First-principles data

PET-OMat-S (machine-learned potential) run on HgTe [P3221] finished: elastic tensor component C44 = 11.56 GPa, polycrystalline Poisson's ratio ν (Hill average) = 0.215, longitudinal acoustic velocity (polycrystalline average) = 1.681 km s⁻¹, transverse acoustic velocity v_T in polycrystalline form = 1.013 km s⁻¹, θ_D^el = 103.1 K [measured: HgTe (F-43m): Poisson's ratio = 0.35 (290 K, Hill average from single-crystal stiffnesses), longitudinal speed of sound = 2.76 km/s (298 K); HgTe (zincblende, F-43m): Debye temperature = 148 K (calorimetric, low-temperature limit)]
r²SCAN run on bcc chromium finished: elastic tensor component C44 = 98.42 GPa, polycrystalline Poisson's ratio ν (Hill average) = 0.299, longitudinal acoustic velocity (polycrystalline average) = 7.735 km s⁻¹, transverse acoustic velocity v_T in polycrystalline form = 4.139 km s⁻¹, θ_D^el = 614.9 K [measured: C44 = 99 GPa (bcc, 298 K), Poisson's ratio = 0.21 (isotropic), longitudinal speed of sound = 6.65 km/s (polycrystal, 293 K), transverse speed of sound = 4 km/s (at 293 K), Debye temperature = 630 K (compiled low-temperature limit)]
MACE-MPA-0 (machine-learned potential) run on MnFePtCo [P4mm] finished: elastic tensor component C44 = 117.0 GPa, polycrystalline Poisson's ratio ν (Hill average) = 0.344, longitudinal acoustic velocity (polycrystalline average) = 4.845 km s⁻¹, transverse acoustic velocity v_T in polycrystalline form = 2.364 km s⁻¹, θ_D^el = 334.2 K
PET-OMat-S (machine-learned potential) run on Pb3Ge13 [P3m1] finished: elastic tensor component C44 = 22.57 GPa
MACE-MPA-0 (machine-learned potential) run on Mn3Ag2Cu5 [P4/mmm] finished: elastic tensor component C44 = 74.87 GPa, polycrystalline Poisson's ratio ν (Hill average) = 0.364, longitudinal acoustic velocity (polycrystalline average) = 4.189 km s⁻¹, transverse acoustic velocity v_T in polycrystalline form = 1.935 km s⁻¹, θ_D^el = 269.2 K
MEAM (force field) run on Ti7V [P-6m2] finished: elastic tensor component C44 = 42.32 GPa, polycrystalline Poisson's ratio ν (Hill average) = 0.334, longitudinal acoustic velocity (polycrystalline average) = 6.011 km s⁻¹, transverse acoustic velocity v_T in polycrystalline form = 3.002 km s⁻¹, θ_D^el = 389.4 K
PET-OMat-S (machine-learned potential) run on Ga3PAsSb [P3m1] finished: elastic tensor component C44 = 32.19 GPa, polycrystalline Poisson's ratio ν (Hill average) = 0.241, H_V (empirical estimate) = 5.384 GPa, longitudinal acoustic velocity (polycrystalline average) = 4.629 km s⁻¹, transverse acoustic velocity v_T in polycrystalline form = 2.705 km s⁻¹, θ_D^el = 306.2 K
EAM (force field) run on CoPtCu2 [P4mm] finished: elastic tensor component C44 = 83.80 GPa, polycrystalline Poisson's ratio ν (Hill average) = 0.348, longitudinal acoustic velocity (polycrystalline average) = 4.083 km s⁻¹, transverse acoustic velocity v_T in polycrystalline form = 1.974 km s⁻¹, θ_D^el = 287.4 K
DFT-LDA run on Ge3S2Se [P-3m1] finished: elastic tensor component C44 = 77.90 GPa, polycrystalline Poisson's ratio ν (Hill average) = 0.208, longitudinal acoustic velocity (polycrystalline average) = 5.389 km s⁻¹, transverse acoustic velocity v_T in polycrystalline form = 3.273 km s⁻¹, θ_D^el = 396.9 K
PET-OMat-S (machine-learned potential) run on CdHg4S5 [I-4m2] finished: elastic tensor component C44 = 25.76 GPa, polycrystalline Poisson's ratio ν (Hill average) = 0.342, longitudinal acoustic velocity (polycrystalline average) = 3.284 km s⁻¹, transverse acoustic velocity v_T in polycrystalline form = 1.608 km s⁻¹, θ_D^el = 179.7 K
PET-OMat-S (machine-learned potential) run on Mn2Cu3Ni3 [P4mm] finished: elastic tensor component C44 = 98.13 GPa
GGA-PBEsol run on In5GaAs6 [P31m] finished: elastic tensor component C44 = 22.62 GPa, polycrystalline Poisson's ratio ν (Hill average) = 0.294, H_V (empirical estimate) = 4.125 GPa, longitudinal acoustic velocity (polycrystalline average) = 4.104 km s⁻¹, transverse acoustic velocity v_T in polycrystalline form = 2.216 km s⁻¹, θ_D^el = 244.9 K
PET-OMAD-S (machine-learned potential) run on Hg2Cd2S3Se [P3m1] finished: elastic tensor component C44 = 12.09 GPa, polycrystalline Poisson's ratio ν (Hill average) = 0.381, longitudinal acoustic velocity (polycrystalline average) = 3.434 km s⁻¹, transverse acoustic velocity v_T in polycrystalline form = 1.507 km s⁻¹, θ_D^el = 171.3 K
GGA-PBEsol run on Al2PBi [P3m1] finished: elastic tensor component C44 = 24.53 GPa
GGA-PBE run on face-centered cubic gold finished: elastic tensor component C44 = 25.85 GPa, polycrystalline Poisson's ratio ν (Hill average) = 0.438, longitudinal acoustic velocity (polycrystalline average) = 3.005 km s⁻¹, transverse acoustic velocity v_T in polycrystalline form = 0.996 km s⁻¹, θ_D^el = 128.8 K [measured: C44 = 42 GPa (cubic, single crystal, 296.5 K), Poisson's ratio = 0.44 (annealed), longitudinal speed of sound = 3240 m/s (293 K, hard-drawn), transverse speed of sound = 1.19 km/s (polycrystal), Debye temperature = 165 K (fcc)]
PET-OMat-S+D3(BJ) (machine-learned potential) run on HgZn3Se4 [P3m1] finished: elastic tensor component C44 = 19.65 GPa, polycrystalline Poisson's ratio ν (Hill average) = 0.330, longitudinal acoustic velocity (polycrystalline average) = 3.766 km s⁻¹, transverse acoustic velocity v_T in polycrystalline form = 1.897 km s⁻¹, θ_D^el = 218.7 K
DFT-LDA run on In2GaAs3 [P3m1] finished: elastic tensor component C44 = 28.08 GPa, polycrystalline Poisson's ratio ν (Hill average) = 0.284, H_V (empirical estimate) = 4.769 GPa, longitudinal acoustic velocity (polycrystalline average) = 4.316 km s⁻¹, transverse acoustic velocity v_T in polycrystalline form = 2.372 km s⁻¹, θ_D^el = 266.2 K
Vashishta (force field) run on alpha-quartz silica [P3_221] finished: elastic tensor component C44 = 32.05 GPa, polycrystalline Poisson's ratio ν (Hill average) = 0.212, longitudinal acoustic velocity (polycrystalline average) = 5.322 km s⁻¹, transverse acoustic velocity v_T in polycrystalline form = 3.217 km s⁻¹, θ_D^el = 455.2 K [measured: C44 = 58.65 GPa (quartz, single crystal), Poisson's ratio = 0.078 (α-quartz, single crystal, 298 K, adiabatic, isotropic average from single-crystal data), longitudinal speed of sound = 5736 m/s (quartz), transverse speed of sound = 4.09 km/s (295 K, Voigt-Reuss-Hill average of measured elastic constants), Debye temperature = 558 K (α-quartz, low-temperature limit)]
r²SCAN run on BaSr3 [Fm-3m] finished: elastic tensor component C44 = 11.36 GPa, polycrystalline Poisson's ratio ν (Hill average) = 0.269
PET-MAD-S 1.6 (machine-learned potential) run on TaNb2Si3C6 [P3m1] finished: elastic tensor component C44 = 87.95 GPa, polycrystalline Poisson's ratio ν (Hill average) = 0.267, longitudinal acoustic velocity (polycrystalline average) = 7.800 km s⁻¹, transverse acoustic velocity v_T in polycrystalline form = 4.400 km s⁻¹, θ_D^el = 631.9 K
PET-OMat-S (machine-learned potential) run on Ru4HfNbSi4 [P4/mmm] finished: elastic tensor component C44 = 45.60 GPa, polycrystalline Poisson's ratio ν (Hill average) = 0.361, longitudinal acoustic velocity (polycrystalline average) = 5.699 km s⁻¹, transverse acoustic velocity v_T in polycrystalline form = 2.661 km s⁻¹, θ_D^el = 359.1 K
DFT-LDA run on thallium gallium diselenide (TlGaSe2) [I4/mcm] finished: elastic tensor component C44 = 17.82 GPa, polycrystalline Poisson's ratio ν (Hill average) = 0.292, longitudinal acoustic velocity (polycrystalline average) = 2.938 km s⁻¹, transverse acoustic velocity v_T in polycrystalline form = 1.591 km s⁻¹, θ_D^el = 182.9 K
PET-OMat-S (machine-learned potential) run on BiAsCr2O6 [R3] finished: elastic tensor component C44 = 64.78 GPa
PET-OMat-S (machine-learned potential) run on GaAl2As2Sb [P3m1], same cell size and shape as GaAl2P2Sb finished: elastic tensor component C44 = 27.71 GPa, polycrystalline Poisson's ratio ν (Hill average) = 0.320, longitudinal acoustic velocity (polycrystalline average) = 5.194 km s⁻¹, transverse acoustic velocity v_T in polycrystalline form = 2.670 km s⁻¹, θ_D^el = 309.7 K